1. ordered Mg₀.₂₅Zn₀.₇₅O (space group P4̄m2), (001) in-plane biaxial strain of +3%: hybrid DFT (HSE06) calculated lowest direct bandgap 2.846 eV [experiment: Mg0.25Zn0.75O (alloy, wurtzite, P63mc): band gap = 3.8 eV (film, 300 K, optical absorption)]
2. dreyerite (bismuth orthovanadate): DD-PBE0 calculated lowest direct bandgap 3.828 eV
3. ordered Ga₀.₂₅Al₀.₇₅P₀.₅Sb₀.₅ (space group P4̄m2), +1% strain applied along the [001] axis: MS-B86bl atomic volume 25.0 Å3/atom
4. GeIn₄STe₆ (space group P3̄m1), fixed GeAs₄STe₆ cell: r2SCAN+rVV10 N(E) within ~0.4 eV of EF 0.292 states/eV per atom